DFT results

1. Pd₇GeSi₆ in P4/mmm: DFT (r2SCAN) (remark: doubtful: it includes the strain energy of another functional's geometry) ΔE_f -0.19 eV/atom
2. CsIn₂P in I4₁/amd: DFT (r2SCAN) theoretical density 3.481 g/cm3, average nearest-neighbor distance ⟨d_NN⟩ 2.936 Å, a-axis lattice constant 9.851 Å, c lattice constant 7.738 Å, mean bond length between the In site and its 2 nearest neighbours 2.646 Å
3. NbTa₂Pt₂Al₄ in C222, pressurized to 4 GPa: DFT (PBEsol) calculated band gap E_g 0.00 eV
4. MgAgZn₂Te₄ in Ama2: DFT (r2SCAN) ΔE_f -0.50 eV/atom
5. Sc2GeO5 in C2/c, -2% uniaxial strain along [010]: WC calculated E_g^dir 4.310 eV
6. ZrSn₂S₂Se₄ in Cm, pressurized to 1 GPa: rev-vdW-DF2 (remark: doubtful: the gap is so narrow that the bands may be crossed or inverted) calculated band gap E_g 0.06 eV
7. Na₂SnBrI₃ in I4mm, pressurized to 6 GPa: hybrid DFT (HSE06) CBM effective mass 0.05 m_e
8. RhPt5Ru4 in P4/mmm: hybrid DFT (HSE06) calculated band gap E_g 0.00 eV
9. Rh₃NiGa₂ in P3̄m1, [11̄00] axis strained by -3%, remaining dimensions unchanged: MACE-MPA-0 (machine-learned potential) strain-induced change in total energy 12.89 meV atom⁻¹, σ (uniaxial, tension positive) -10.86 GPa
10. carbon disulphide in P4₂/mnm, pressurized to 0.5 GPa: r2SCAN+D3(BJ) elastic modulus C33 13.49 GPa, elastic modulus C44 4.76 GPa, isotropic Poisson ratio (VRH) 0.360
11. TiSe2 in R-3m, +1.6% biaxial strain in the (0001) plane: r2SCAN+D3(BJ) atomic volume 23.0 Å³ per atom; vs experimental value: unstrained TiSe2 (P-3m1): volume 21.80 Å³/atom (diffraction)
12. ZrTaV₂O₆ in R3: DFT (PBEsol) (remark: doubtful: the average over energy may be far from the value at the Fermi level itself, and can even change the other way) DOS within ~0.2 eV of E_F 0.431 states/eV per atom